Calculated properties

Calculations on Sn$_2$LaKO$_6$ [#123] (uniaxial [001] strain of +3%) with PBE+D3(BJ) (remark: doubtful) yield a hole effective mass (harmonic mean over directions) of 1.991 m_0.

Calculations on Ge [#63] with DFT-PBE yield a lowest optical phonon frequency at Γ (imaginary shown as negative) of 30.77 cm-1.

Calculations on ordered Cd$_{0.5}$Zn$_{0.5}$S$_{0.75}$Se$_{0.25}$ [#160] with DFT-r2SCAN yield a volume of 23.2 Å^3/atom.

Calculations on ordered CdS$_{0.875}$Se$_{0.125}$ [#156] (uniaxial [1-100] strain of +3%) with PBEsol+D3(BJ) yield an E$_{strain}$ of 3.270 meV atom⁻¹ and a uniaxial tensile stress (negative in compression) of 1.427 GPa.

Calculations on Sn3PbGe4Si4 [Cm] (+0.5% uniaxial strain along [010]) with revTPSS yield a D(E) averaged from about 0.4 eV below to about 0.4 eV above E$_F$ of 0.062 states/eV per atom.

Calculations on AlGa$_2$Sb$_3$ [#156] (ordering with P3m1 symmetry, 33% of pairs unlike) with LAK (remark: doubtful: it includes the strain energy of another functional's geometry) yield a relative energy vs. the P3m1 ordering with 17% heteroatomic pairs of 0.330 meV atom⁻¹.

With DFT-PBEsol, we obtain for B2 AlNi (at 1.5 GPa) a volume of 11.6 Å^3/atom. Experiment gives AlNi (Pm-3m) at ambient pressure a volume of 11.96 Å³/atom (diffraction).

With PBE+D3(BJ), we obtain for ordered MgS$_{0.5}$Te$_{0.5}$ [#156] (remark: without LO-TO splitting) an ω$_{max}$(Γ) of 354 cm-1.